First-principles data

compound  space group  system  functional  remark  result  experimental value
orthorhombic NbPt₂  Immm  -  PBE  -  density of states within about 0.2 eV of the Fermi level 0.577 states/eV per atom; mean Fermi velocity 5.897 10⁵ m/s  -
monoclinic Ta₃Si₂Ge₄  C2  -  MACE-MPA-0 (machine-learned potential)  -  shear modulus (Hill average) 129.5 GPa; Young's modulus (Hill average) 319.9 GPa; highest zone-centre vibration of the computed cell 327.9 cm⁻¹; energy of mixing from TaSi2 and TaGe2 in the P6222 structure 22.12 meV/atom  -
NbNO  I41md  (110) surface, 7.0 Å film  PBEsol  -  electron affinity 4.54 eV  -
triclinic Hf₂ZrSi₃N₈  P1  -  PBEsol  -  mean distance from Zr to its 4 nearest neighbours 2.098 Å  -
Ti4TeS3  P-6m2  W substituting for Ti (3-fold site), 6.25% W  r2SCAN  -  density of states within about 0.4 eV of the Fermi level 0.697 states/eV per atom  -
chalcopyrite MgSnAs2  I-42d  In substituting for Sn, 1 in 8  PBE  -  theoretical widest gap near the Fermi level 0.426 eV; theoretical gap between filled and empty levels 0.000 eV  -
orthorhombic LiFe₂ZnAs₂  Pmma  (110) surface plane, slab thickness = 7.7 Å  PBEsol  doubtful  work function 4.58 eV  -
rhombohedral PbMgSe₂  R-3m  (11-20) surface plane, slab thickness = 6.1 Å  PET-OMat-S (machine-learned potential)  -  surface energy 0.53 J/m2  -
In4AlP2As3  C2  (100) surface, 4.7 Å film  PBEsol  -  surface energy 0.94 J/m2  -
rhombohedral GeSiCSn  R3m  (11-20) surface plane, slab thickness = 3.7 Å  PBEsol  -  theoretical band gap 0.83 eV  -
rhombohedral MgZnGa₃AlO₈  R3m  -  PBEsol+D3(BJ)  doubtful: it includes the strain energy of another functional's geometry  energy of formation -2.28 eV/atom  -
orthorhombic CoCuAl₂  Pmc2₁  (010) surface plane, slab thickness = 15.3 Å  PBE  -  surface energy 1.56 J/m2  -
rhombohedral NiHgAl₄  R-3m  (11-20) surface plane, slab thickness = 4.1 Å  PBEsol  -  theoretical band gap 0.00 eV  -
monoclinic HfZrS₄  C2/m  sheet, 3L  PBE+D3(BJ)  -  theoretical band gap 1.00 eV  -
orthorhombic TaRe  Cmmm  Mn at the Re position, 1 out of 16  r2SCAN  doubtful: it includes the strain energy of another functional's geometry  substitution energy 0.55 eV  -
rhombohedral CoNi₃Si₄  R3  Al at the Si position (next to 1 Co, 6 Ni and 6 Si), 6.25% Al substitution  PBE  -  lattice constant a 6.345 Å; lattice constant c 7.796 Å; mean distance from the doped site to its 13 nearest neighbours 2.598 Å; change in volume per atom 0.381 %  -
wolframite-type zinc tungstate  -  -  HSE06  -  theoretical widest gap near the Fermi level 4.435 eV; theoretical gap between filled and empty levels 4.435 eV  -
orthorhombic MgZnO₂  Pmc2₁  (010) surface plane, slab thickness = 5.6 Å  PBEsol  -  surface energy 1.24 J/m2  -
tetragonal Hf₅CN₄  I4/m  -  PBEsol  doubtful: it includes the strain energy of another functional's geometry  energy of formation -1.75 eV/atom  -
monoclinic Sn₂GeSi₃N₈  Pm  neutral N vacancy (site 1 of 8), 28 atoms per supercell, pure elements as reference  SevenNet-l3i5 (machine-learned potential)  -  defect formation energy 2.88 eV  -
orthorhombic Pb₃Sn₂Se₂Te₃  Imm2  (010) surface plane, slab thickness = 6.3 Å  LDA  doubtful: it includes the strain energy of another functional's geometry  surface energy 0.29 J/m2  -
rhombohedral TaNbC₂  R-3m  neutral Nb on the Ta site, 28 atoms per supercell, pure elements as reference  SevenNet-l3i5 (machine-learned potential)  -  defect formation energy 0.19 eV  -
orthorhombic AuCuSb  Pmm2  (010) surface plane, slab thickness = 6.3 Å  PBEsol  -  mean distance to the nearest neighbour 2.636 Å; distance between the film's outermost nuclei 4.176 Å; shortest distance between two atoms 2.532 Å  -
tetragonal AlWMo  I4mm  -  r2SCAN  -  theoretical band gap 0.00 eV  -
monoclinic NiAl₅  C2/m  Ge at the Al position (site 1 of 3), 20% germanium-substituted, +4.5% equibiaxial strain in (001) ∥ cubic {111}  rev-vdW-DF2  -  density of states within about 0.4 eV of the Fermi level 0.425 states/eV per atom  -
Ru  Fm-3m  (001) surface, 21.0 Å film  LDA  -  density of states within about 0.2 eV of the Fermi level 1.288 states/eV per atom  -
orthorhombic InGa₂P₃  Imm2  (010) surface plane, slab thickness = 17.7 Å  PBEsol  -  ionization energy 5.25 eV  -
orthorhombic germanium selenide  -  sheet, 2L  PW91  -  electron affinity 3.55 eV  GeSe (Pnma): electron affinity 4.27 eV (ionisation energy less the band gap)
InGa4N5  C2/m  -  HSE06@PBE  -  theoretical band gap 1.55 eV  InGa4N5 (alloy, P63mc): band gap 2.58 eV (film, 51 nm, band-edge photoluminescence peak)
bismuth selenide  -  Sb at the Se position (3-fold site) in a sheet, 4.76% Sb substitution  PBE+D4  doubtful  work function 5.59 eV  -
thortveitite-type manganese pyrovanadate  -  -  r2SCAN  -  largest spin moment on one atom 4.356 μB  Mn2V2O7 (alpha, triclinic, P-1): ordered moment 5.19 μB (single crystal, for Mn, 4 K, single-crystal neutron diffraction refinement)
rhombohedral GeBiSbTe₄  R3m  sheet, 1 layer thick  rev-vdW-DF2  -  energy of formation -0.10 eV/atom  -